DFT results

Formula & Space group & System & Functional & Result & expt. \\
\hline
SiB₃ & Cmmm, #65 & - & r2SCAN & V/N 10 Å³/atom & - \\
Zn₂MnMg & Fm3̄m, #225 & - & r2SCAN & V/N 15 Å³/atom & - \\
S₈O & Cm, #8 & - & r2SCAN+D4 & net magnetic moment μ 0.0 Bohr magnetons per atom & - \\
Mn₂NaCsAs₂ & P4/nmm, #129 & - & r2SCAN+rVV10 & ΔEf -0.6 eV atom⁻¹ & - \\
Ca₇Li & Im3̄m, #229 & - & r2SCAN & ρ_calc 1.45 g/cm^3; cohesive energy (E_coh) 1.97 eV atom⁻¹; total DOS at the Fermi energy 1.348 per eV per atom & - \\
Ar₂KVF₆ & Fm3̄m, #225 & no spin & r2SCAN & ΔEf -2.5 eV atom⁻¹ & - \\
Ba2VSi2O7Br & P4bm & - & HSE06 & calculated Eg 3.5 eV & - \\
Ag₂SrBaAs₂ & P3̄m1, #164 & - & HSE06 & calculated Eg 0.5 eV & - \\
ZrB & R3̄m, #166 & - & PBE & V/N 14 Å³/atom & - \\
Lu₂LiPS₂ & P3̄m1, #164 & - & r2SCAN+rVV10 & ρ_calc 6.33 g/cm^3; energy relative to competing phases 11 meV per atom; cohesive energy (E_coh) 5.41 eV atom⁻¹ & - \\
cubic CdC₂N₂ & P4̄3m, #215 & - & r2SCAN & calculated Eg 6.6 eV & - \\
TcI3 & Pmmn & - & r2SCAN & ρ_calc 5.37 g/cm^3; energy relative to competing phases 35 meV per atom; cohesive energy (E_coh) 2.69 eV atom⁻¹ & - \\
TiAs2 & P4/nmm & - & r2SCAN & bulk modulus B 117 GPa & - \\
TiKSb & P4/nmm, #129 & - & r2SCAN+rVV10 & ρ_calc 3.95 g/cm^3; cohesive energy (E_coh) 3.40 eV atom⁻¹; total DOS at the Fermi energy 0.082 per eV per atom & - \\
HgI₂ & R3̄m, #166 & - & r2SCAN+D4 & V/N 51 Å³/atom & HgI2 (P42/nmc): volume 39.67 Å³/atom (200 K, diffraction) \\
GdNaRb₂Cl₆ & P2₁/c, #14 & - & the Hubbard-I limit (on PBEsol, with multiplets scaled to measurement) & valency of the f-element ion within the Hubbard-I approximation 3; valence-band-to-f charge-transfer energy in the Hubbard-I approximation 7.2 eV & - \\
ordered YMg₁.₅Zn₁.₅ & R3m, #160 & - & r2SCAN & ρ_calc 4.49 g/cm^3; energy relative to competing phases 13 meV per atom; cohesive energy (E_coh) 2.51 eV atom⁻¹; total DOS at the Fermi energy 0.35 per eV per atom & - \\
Ni₂K₂Cs₄O₇ & C2/m, #12 & - & r2SCAN & maximum local moment m_max 1.87 Bohr magnetons; magnetic polarization J 0.00 T; E(lowest non-FM order) − E(FM) -187.8 meV per magnetic atom & - \\
SnLa₂Se₄ & I4̄2d, #122 & - & r2SCAN & ρ_calc 6.24 g/cm^3; energy relative to competing phases 51 meV per atom; cohesive energy (E_coh) 4.79 eV atom⁻¹ & - \\
Sr₄OBr₆ & P6₃mc, #186 & - & r2SCAN+rVV10 & calculated smallest direct gap 5.10 eV & - \\
BeSr₂TeO₆ & Fm3̄m, #225 & - & HSE06 & calculated Eg 3.5 eV & - \\
alpha-NaAlO2 & R-3m & - & r2SCAN+rVV10 & ρ_calc 3.65 g/cm^3; energy relative to competing phases 5 meV per atom; cohesive energy (E_coh) 5.48 eV atom⁻¹ & density 3.61 g/cm³ (α-NaFeO2 type, high-pressure form, synthesised at 110 kbar and 900 C) \\
PtHf₆As₂ & P6̄2m, #189 & - & r2SCAN & net magnetic moment μ 0.0 Bohr magnetons per atom & - \\
RePdF₆ & R3̄, #148 & - & r2SCAN & maximum local moment m_max 1.34 Bohr magnetons; magnetic polarization J 0.11 T & - \\